compound, space group, system, functional, remark, result, experiment
α-AgGaO2, R-3m, -, r2SCAN, -, density 7.232 g/cm3; nearest-neighbor distance averaged over all atoms 2.024 Å; a-axis lattice constant 2.991 Å; cell parameter along the c axis 18.63 Å; average nearest-neighbor distance at the 6-coordinate Ga site 1.999 Å, "a = 2.991, c = 18.555 Å (3-layer polytype, powder XRD)"
Mg4S2SeTe, P4/mmm, -, HLE17, doubtful, hole eff. mass (directional harmonic avg.) 0.572 m_e, -
Mn4WTa5, P4/mmm, at 3 GPa, HISS, -, calculated VBM–CBM gap 0.00 eV, -
Al2Cu6CoRu3, Cm, +3% uniaxial strain along [010], r2SCAN, doubtful, "strain energy per atom 4.467 meV/atom; σ (uniaxial, tension positive) 4.018 GPa", -
ZrPbN2, R-3m, -, r2SCAN, -, heat of formation -0.75 eV/atom, -
Pd9ScMg2, R-3m, at 16 GPa, r2SCAN, -, a-axis lattice constant 5.016 Å; cell parameter along the c axis 25.61 Å; density 9.386 g/cm3; nearest-neighbor distance averaged over all atoms 2.615 Å; smallest first-neighbour distance of scandium 2.896 Å; distance from Sc to its farthest first-shell neighbor 2.896 Å, -
Sn3SSe3Te2, P3m1, P3m1 order with 0% unlike pairs, LDA, doubtful: it includes the strain energy of another functional's geometry, heat of formation -0.24 eV/atom, -
Hg2Cd5S7, R3m, -, HSE06, -, volume per atom 25.7 Å3/atom, -
Nb2Pb3O8, R-3m, -, r2SCAN, -, average electron effective mass 1.65 m_e, -
C6H6BIO2, P-1, -, MS1, doubtful: it includes the strain energy of another functional's geometry, heat of formation -0.46 eV/atom, -
CdNi6Ta, P4/mmm, -2% biaxial strain in the (001) plane, r2SCAN, -, reflectance (589 nm) 65.11 %; n(589 nm) 2.724; extinction coefficient κ (λ = 589 nm) 4.167; n(193 nm) 1.198; extinction coefficient κ (λ = 193 nm) 2.039, -
Bi4RuBr2, I4/m, +3% biaxial strain in the (110) plane, r2SCAN+D3(BJ), -, cell parameter along the c axis 6.987 Å; nearest-neighbor distance averaged over all atoms 2.879 Å; smallest first-neighbour distance of ruthenium 2.768 Å; distance from Ru to its farthest first-shell neighbor 2.947 Å, -
W3MoSSe7, P3m1, -, GFN1-xTB (tight binding), doubtful: it relaxed to a cell whose proportions differ from the given one's by over 8%, calculated VBM–CBM gap 1.03 eV, -
Bi2Pb2Te5, P-3m1, -, HSE06, -, calculated VBM–CBM gap 0.00 eV, -
FeNi, P4/mmm, on the lattice of FePt, TPSS, -, "near-Fermi-level density of states (DOS, window half-width ≈ 0.2 eV) 0.848 states/eV per atom; mean Fermi speed 4.107 10⁵ m/s; spin polarization near the Fermi level -60.46 %; maximum local spin moment 3.056 μB", "unstrained FeNi (alloy, Fm-3m): ordered moment = 2.6 μB (for Fe, neutron diffuse scattering)"
MoTiNb2, P4/mmm, -, PET-OMat-S (machine-learned potential), -, heat of formation -0.02 eV/atom, -
Al2MnSi, P63/mmc, -, r2SCAN, -, "near-Fermi-level density of states (DOS, window half-width ≈ 0.2 eV) 0.437 states/eV per atom", -
Zn4NbTi, F-43m, -3% biaxial strain in the (001) plane, PBEsol, -, calculated VBM–CBM gap 0.00 eV, -
Ti3Fe4Ga, P4/mmm, +1.5% biaxial strain in the (001) plane, r2SCAN, -, a-axis lattice constant 2.974 Å; cell parameter along the c axis 11.46 Å; density 7.155 g/cm3; nearest-neighbor distance averaged over all atoms 2.532 Å; smallest first-neighbour distance of gallium 2.524 Å; distance from Ga to its farthest first-shell neighbor 2.974 Å, -
ordered GeS1.5Se0.5, -, two-dimensional structure, r2SCAN-L, doubtful, average electron effective mass 0.30 m_e, -
La3Pt2AuIn3, P-62m, -, LDA, -, calculated VBM–CBM gap 0.00 eV, -
YB6, Pm-3m, -, r2SCAN, -, bulk modulus 179 GPa, "bulk modulus = 165.9 GPa (cubic CaB6-type, 300 K, synchrotron X-ray diffraction in diamond anvil cell)"
M'-lutetium orthotantalate, P2/c, +0.75% biaxial strain in the (010) plane, SCAN, -, average electron effective mass 2.00 m_e, -
In4AlN2As3, Cm, -, MACE-MPA-0 (machine-learned potential), doubtful, heat of formation -0.05 eV/atom, -
Mo4W2Nb, C2/m, at 4 GPa, r2SCAN, -, volume per atom 15.8 Å3/atom, -
Cu2LiF4, Fd-3m, -, SevenNet-l3i5 (machine-learned potential), -, min. optical phonon freq. at Γ (imag. as negative) -131.9 cm-1, -
TiBa3O5, P-43m, -, G0W0+BSE, -, BSE refractive index at 589 nm 1.966, -
Cu3V, P63/mmc, -, PBEsol, -, "near-Fermi-level density of states (DOS, window half-width ≈ 0.2 eV) 0.888 states/eV per atom; maximum local spin moment 1.628 μB", -
ZrSrN2, R-3m, -, PBEsol, -, volume per atom 14.3 Å3/atom, -
PtRhFeV, Pmmm, at 12 GPa, LDA, -, net magnetic moment μ 0.00 Bohr magnetons per atom, -
Mo2VZrN4, P2/m, P2/m order with 44% unlike pairs, PET-OMAD-S (machine-learned potential), -, volume per atom 10.0 Å3/atom, -
TaCo2, Fd-3m, -1.5% uniaxial strain along [111], r2SCAN, -, net magnetic moment μ 0.99 Bohr magnetons per atom, -